Simulation summary

Crystal & Space group & Case & Theory & Remark & Result & measured \\
\hline
Rb2K2HgP2 & R-3m, No. 166 & - & DFT-PBEsol & doubtful & average high-frequency dielectric constant 5.070; mean long-wavelength refractive index 2.252 & - \\
MnTi2Se4 & C2/m, No. 12 & parallel magnetic moments & rMS-RPBEl & - & total magnetic moment per atom 0.5 μB/atom & - \\
CuAl2-type FeGe2 & - & [100] axis strained uniaxially by +2% & DFT-PBEsol & - & total magnetic moment per atom 0.4 μB/atom & - \\
Ca2ScRuO6 & C2/m, No. 12 & constrained to the Sr2ScRuO6 lattice & MGGAC & - & largest single-site spin moment (m_max) 2.212 μ_B & - \\
SrNiSO6 & P312, No. 149 & ε_biax = +1% in the (0001) plane & DFT-r2SCAN & - & calculated direct band gap 1.473 eV & - \\
NbTaCo3Ir & R3m, No. 160 & - & DFT-r2SCAN & doubtful & K0 230 GPa & - \\
BeMn3Te4 & P-4m2, No. 115 & [110] axis strained uniaxially by +0.75% & DFT-PBEsol & - & CBM effective mass 4.76 mₑ & - \\
BaPbCl4 & P4/mmm, No. 123 & - & DFT-PBEsol & - & calculated direct band gap 3.479 eV & - \\
Na2AgPS4 & I-4, No. 82 & - & vdW-DF3-opt2 & doubtful: it includes the strain energy of another functional's geometry & ΔHf -0.7 eV atom⁻¹ & - \\
orthorhombic CdTiO3 & Pnma, No. 62 & [001] axis strained uniaxially by +0.8% & DFT-r2SCAN & - & unit cell dimension a 5.421 Å; cell length b 7.628 Å; cell length c 5.365 Å; density 6.235 g/cm3; mean nearest-neighbour distance 2.030 Å; minimum distance from Ti to its nearest neighbors 1.969 Å & CdTiO3 (Pnma): a = 5.421, b = 7.618, c = 5.305 Å (X-ray diffraction, on the paper's own axes); unstrained CdTiO3 (perovskite, Pnma): density = 6.32 g/cm³ \\
Cl & Pbca & - & HSE06+D3 & - & d_max from Cl to its first coordination shell 1.970 Å & - \\
C16H22N2O4S & P1, No. 1 & - & optB88-vdW & - & CBM effective mass 2.16 mₑ & - \\
Ba2LuScAu2Te6 & C2/m & - & PET-OMat-S (machine-learned potential) & - & ΔHf -1.2 eV atom⁻¹ & - \\
triclinic CaGe2O5 & - & ε_biax = -1.5% in the (001) plane & DFT-r2SCAN & - & average volume per atom 11 Å³/atom & unstrained CaGe2O5 (P-1): volume = 11.35 Å³/atom (diffraction) \\
IrTaO4 & P2/c, No. 13 & - & AM05 & - & harmonic average of the effective mass of holes over crystal directions 1.593 mₑ & - \\
MoCl6 & P-31m, No. 162 & under an applied pressure of 1 GPa & PBEsol+DMFT & - & largest persistent d-electron local moment in the paramagnet 0.071 μ_B; maximum instantaneous local moment of a d shell 1.698 μ_B & - \\
TaW2 & Fd-3m, No. 227 & - & DFT-PBEsol & - & average volume per atom 17 Å³/atom & - \\
In2AlN3 & P3m1 & +1.5% uniaxial strain along [0001] & PET-MAD-S 1.6 (machine-learned potential) & - & average volume per atom 14 Å³/atom & - \\
GeSi5 & C222, No. 21 & +3% equibiaxial strain in (001), other strain components zero & PBE0 & - & calculated energy band gap 1.5 eV & - \\
Pb2SeTe & - & atomically thin sheet & sX-LDA & doubtful & ionization potential 4.7 eV & - \\
EuRhGe3 & I4mm, No. 107 & - & rSCAN & doubtful: the average over energy may be far from the value at the Fermi level itself, and can even change the other way & near-Fermi-level density of states (DOS, window half-width ≈ 0.2 eV) 0.878 states/eV per atom; spin polarization near EF 65.09 % & - \\
TaRu & P4/mmm & -0.75% uniaxial strain along [001] & SG4 & - & near-Fermi-level density of states (DOS, window half-width ≈ 0.2 eV) 0.978 states/eV per atom; average Fermi velocity 4.865 10⁵ m/s; strain energy 0.461 meV per atom; uniaxial tensile stress (negative in compression) -1.383 GPa & - \\
CaCdPH & P63mc, No. 186 & ε_biax = -1% in the (0001) plane & DFT-r2SCAN & - & average volume per atom 19 Å³/atom & - \\
VOF & P41212, No. 92 & - & r²SCAN+rVV10 & - & total magnetic moment per atom 0.7 μB/atom & - \\
Ba2Ag4In3Ga & P-4m2, No. 115 & [110] axis strained uniaxially by +0.5% & MACE-MPA-0 (machine-learned potential) & - & strain energy 0.043 meV per atom; uniaxial tensile stress (negative in compression) 0.104 GPa & - \\
TiMoCo4Ag2 & P-4m2, No. 115 & - & DFT-HSE06 & - & average volume per atom 13 Å³/atom & - \\
Sr2TeBr2 & R-3m, No. 166 & - & MACE-MPA-0+D3(BJ) (machine-learned potential) & - & lowest Γ-point phonon frequency excluding acoustic modes (imaginary reported as negative) 54.05 1/cm & - \\
BaSc4O7 & Pmmn, No. 59 & - & DFT-PBEsol & - & average volume per atom 15 Å³/atom & - \\
Li2YScTe4 & Imma & - & DFT-HSE06 & - & calculated energy band gap 1.3 eV & - \\
rock-salt CrC & - & - & DFT-PBEsol & - & Debye temperature from elastic constants 764.3 K & - \\
gamma-MoNi3 & - & - & DFT-PBEsol & - & average volume per atom 11 Å³/atom & volume = 11.90 Å³/atom (diffraction) \\
PtNiGe2 & Pm & +2.4% biaxial strain in the (100) plane, other dimensions held & DFT-r2SCAN & - & mean nearest-neighbour distance 2.429 Å; minimum distance from Ge to its nearest neighbors 2.387 Å; d_max from Ge to its first coordination shell 3.036 Å & - \\